formula, symmetry, case, theory, remark, result, measured
Ba3Bi2FeO9, P-3m1, -, AM05, -, DOS within ~0.4 eV of E_F 0.148 states/eV per atom; spin polarization ratio near the Fermi energy 8.14 %; maximum local spin moment 3.532 μ_B, -
CaF6InV, P312, -1.5% [0001] uniaxial strain, r2SCAN+rVV10, -, maximum local spin moment 1.646 μ_B, -
Ba2PbSSrTe3, Pm, -, PET-MAD-S 1.6 (machine-learned potential), -, compression modulus 33 GPa, -
Au3AgZn2, P4/mmm, -, r2SCAN, -, mean atomic volume 16.2 A^3/atom, -
Al2S4Sr, I422, "(110) biaxial strain, ε = +0.8%", GW (G₀W₀@r2SCAN), -, theoretical VBM–CBM gap 5.75 eV, -
Ag2BrH6IP2, Pm, -, r2SCAN, -, density 3.656 g cm⁻³; ⟨d_NN⟩ 1.792 Å; unit cell dimension a 4.318 Å; lattice constant b 6.420 Å; c lattice constant 8.047 Å; β angle of the conventional unit cell 92.80 degrees, -
CdScSe2, P4/mmm, -, r2SCAN, -, basal-plane ρλ 14.01 10⁻¹⁶ Ω m²; ρ × λ parallel to the c axis 19.52 10⁻¹⁶ Ω m², -
LiNaNb2O4, P-3m1, 1/1 superlattice, PBEsol+DMFT, -, max. long-lived d moment (PM state) 0.000 μ_B; maximum equal-time d-shell moment 1.510 μ_B, -
Ag2CaGa4, I4/mmm, -, r2SCAN+SOC, -, mean atomic volume 19.1 A^3/atom, -
Pb2Sn2Se2TeS, Cm, -, r2SCAN, doubtful, electron effective mass 0.14 mₑ, -
O6Sr2TiZr, C2/m, -, r2SCAN+D3(BJ)-ATM, -, ε_s 67.8, -
As3SSc4, Cmmm, -, PBEsol, -, formation enthalpy -1.59 eV atom⁻¹, -
Bi3BrO4, P4/mmm, -, HSE06, -, mean atomic volume 18.1 A^3/atom, Bi3BrO4 (Pnna): volume 19.23 Å³/atom (diffraction)
CGe3Pb2Sn2, Pmm2, -, r2SCAN, -, lowest Γ-point phonon frequency excluding acoustic modes (imaginary reported as negative) 33.26 cm⁻¹, -
C4HfSiTi2, P3m1, -, r2SCAN, -, electron effective mass 0.68 mₑ, -
K2CoF2Br2, C2/m, -, MACE-MPA-0 (machine-learned potential), -, mean atomic volume 25.0 A^3/atom, -